Computed values

DD-RSH-CAM with spin-orbit coupling gives pyrochlore Hf$_{2}$La$_{2}$O$_{7}$ (space group Fd-3m) an offset of the lowest direct gap above the band gap calculated with DD-RSH-CAM of 0.00 eV.
DFT (r2SCAN) predicts that IrNiMg(001) (space group Imma) has a surface energy of 1.8 J/m^2.
DFT (r2SCAN) predicts that Al$_{2}$S$_{3}$ (space group Cc) has a net spin moment of 0.0 Bohr magnetons per atom.
HSEsol gives Cs16Hg7BeI8Br24 (space group Cm) a theoretical E$_{g}$ (with SOC) of 3.38 eV, a density of 4.55 g/cm^3 and an energy above the convex hull of competing phases of 11 meV per atom.
r²SCAN+D4 predicts that Th2C (space group R-3m) has an area-normalized exfoliation energy of 108.9 meV Å⁻² and an exfoliation energy without dispersion correction of 95.38 meV Å⁻².
DFT (r2SCAN) predicts that the (001) surface of KNa3WO5 (space group C2/m) has a surface energy of 0.3 J/m^2.
r²SCAN+rVV10 predicts that URb$_{2}$S$_{4}$ (space group I4/mmm) has a net spin moment of 0.0 Bohr magnetons per atom.
Experimentally, In3Ni2 (P-3m1) has a formation enthalpy of -103.6 kJ/mol (298.15 K, experimental value quoted from Schmid). DFT (r2SCAN) gives In$_{3}$Ni$_{2}$ (space group P-3m1) an E$_{form}$ of -0.2 eV per atom.
DFT (r2SCAN) gives Ti7Pt3 (space group C2/m) a net spin moment of 0.0 Bohr magnetons per atom.
r²SCANh predicts that Ca8Ge7SiO24 (space group P-1) has a density of 5.10 g/cm^3 and an energy above the convex hull of competing phases of 86 meV per atom.
r²SCAN+rVV10 predicts that Na$_{2}$SiAs$_{2}$(010) (space group Ibam) has a semilocal IP of 3.72 eV and an electron affinity E$_{ea}$ calculated with a semilocal XC functional of 2.82 eV.
r²SCAN+rVV10 predicts that SnLaSe$_{3}$(012) (space group P2$_{1}$/c) has a surface energy of 0.4 J/m^2.
hybrid DFT (HSE06) predicts that BiTbO$_{2}$Cl$_{2}$ (space group P4/nmm) (remark: 4f levels left out) has a theoretical energy gap of 3.9 eV.
RPBE gives the (110) surface of Nb3W5 (space group Im-3m) a RPBE adsorption energy of H of -0.82 eV, an adsorption energy of OH calculated with the RPBE functional of -1.333 eV and an energy of adsorption of H minus that of OH using the Hammer–Hansen–Nørskov revised PBE (RPBE) functional of 0.51 eV.
Experimentally, PdSe2 (distorted pyrite-type orthorhombic, Pbca) has a density of 6.77 g/cm³. Experimentally, PdSe2 (layered pentagonal, Pbca) has a band gap of 0.49 eV (300 K, photoconductor spectral response). hybrid DFT (HSE06) predicts that PdSe$_{2}$ (space group C2/c) has a theoretical min. direct gap of 1.02 eV, a theoretical E$_{g}$ (with SOC) of 0.89 eV, a density of 6.90 g/cm^3 and an energy above the convex hull of competing phases of 36 meV per atom.
DFT (r2SCAN) predicts that Y5Pt2 (space group C2/c) has a net spin moment of 0.0 Bohr magnetons per atom.
r²SCAN+rVV10 predicts that PbGeS$_{2}$ (space group Pmc2$_{1}$) has a density of 6.17 g/cm^3, an energy above the convex hull of competing phases of 36 meV per atom and an atomization energy per atom of 3.79 eV per atom.
r²SCAN+rVV10 predicts that ferroelectric perovskite TiCdO$_{3}$(102) (space group Pna2$_{1}$) has a surface energy of 1.4 J/m^2.
the study of adsorption in HSE06+D4 (starting from r²SCAN's structures) predicts that ilmenite-type ZnGeO$_{3}$(0001) (space group R-3) has a H$_{2}$O adsorption energy (HSE06+D4) of -0.80 eV, a NH$_{3}$ adsorption energy (HSE06+D4) of -0.93 eV and a ΔE$_{ad}$(H$_{2}$O) − ΔE$_{ad}$(NH$_{3}$) from D4-corrected HSE06 of 0.13 eV.
DFT (r2SCAN) predicts that Cu$_{2}$PSe$_{3}$ (space group C2/m) has a bulk modulus B of 50 GPa.
r²SCAN+rVV10 predicts that Zn$_{2}$Rh$_{3}$Sr(21-32) (space group P6/mmm) has a WF of 4.0 eV.
r²SCANh predicts that InGeTe (space group R-3m) has an average volume per atom of 32 Å^3/atom.
hybrid DFT (HSE06) predicts that ordered Sc$_{0.5}$In$_{0.5}$N (space group Pna2$_{1}$) has a net spin moment of 0.0 Bohr magnetons per atom.
DFT (r2SCAN) gives Ga$_{2}$CoFe$_{4}$(10-17) (space group R-3m) a WF of 4.7 eV.